First-principles data

Compound; Symmetry; Case; Method; Remark; Work function [eV]; measured
Ni₅Al₃ (100) surface; Pbam; d_slab = 12.4 Å; r²SCAN+rVV10; -; 4.50; -
NbMo2Al8; C2/m; (100) surface, 4.5 Å film; DFT (PBEsol); -; 4.13; -
Ni₂Zr₃Ge₄ (010) surface; C2/m; d_slab = 4.0 Å; DFT (r2SCAN); -; 4.26; -
Cs₂Rh₂NiS₄; -; film with its surfaces parallel to the (110) planes, slab thickness of about 8 Å, surface indexed in the ordered cell; BEEF-vdW; -; 3.98; -
LaScP (100) surface; I4/mmm; d_slab = 8.3 Å; rev-vdW-DF2; -; 3.13; -
Y4AsTe3; I4/mmm; (100) surface, 12.0 Å film; r²SCAN+SOC; -; 3.02; -
RbCuF₃; -; film with its surfaces parallel to the (100) planes, about 12 Å thick, with chlorine in place of the outermost fluorine; DFT (LDA); -; 6.90; -
Na₂TaVSe₄ (112̄0) surface; P6̄m2; d_slab = 8.6 Å; DFT (r2SCAN); -; 4.30; -
Sr₂PtI (010) surface; P2₁/m; d_slab = 8.9 Å; DFT (PBEsol); -; 2.51; -
Y₃Ir₂AgIn₃ (101̄0) surface; P6̄2m; d_slab = 19.7 Å; DFT (r2SCAN); -; 3.36; -
Ni₅As₂ (010) surface; Ibam; d_slab = 11.2 Å; DFT (PBEsol); -; 4.72; -
CdO; -; film with its surfaces parallel to the (101̄0) planes, about 13 Å thick, with tellurium in place of the outermost oxygen; DFT (r2SCAN); doubtful; 4.21; -
AlB2-type VB₂ (101̄1) surface; -; d_slab = 3.9 Å; r²SCAN+D3(BJ)-ATM; -; 4.83; VB2 (P6/mmm): work function 3.88 eV
TiZn₃ (0001) surface; P6₃/mmc; d_slab = 4.3 Å; DFT (LDA); -; 4.67; -
LaZrCu (001) surface; Cmcm; d_slab = 7.4 Å; SOGGA; -; 3.42; -
Ga-III (110) surface; I4/mmm; d_slab = 18.0 Å; hybrid DFT (HSE06); -; 4.30; Ga (Cmce): work function 4.2 eV
Ta3MnRu2; P4/mmm; (110) surface, 4.3 Å film; DFT (PBEsol); -; 4.54; -
ScFe₄P₂ (001) surface; P4₂/mnm; d_slab = 5.3 Å; DFT (PBEsol); -; 4.39; -
Si₄C (110) surface; I4₁/amd; d_slab = 9.9 Å; HSE12s; -; 4.53; -
MgAgSn (110) surface; F4̄3m; d_slab = 13.7 Å; MS-B86bl; -; 4.13; -
Pd6ZnSi; I4/mmm; (100) surface, 4.0 Å film; rev-vdW-DF2; -; 5.02; -
NiSn₆Bi (110) surface; C2/m; d_slab = 17.1 Å; DFT (PBEsol); -; 4.21; -
PdAg₂ (001) surface; I4/mmm; d_slab = 11.8 Å; DFT (r2SCAN); -; 4.29; -
Hf₃ZrTiSe₉Cl; -; 2D sheet, near configuration; hybrid DFT (HSE06); doubtful; 4.87; -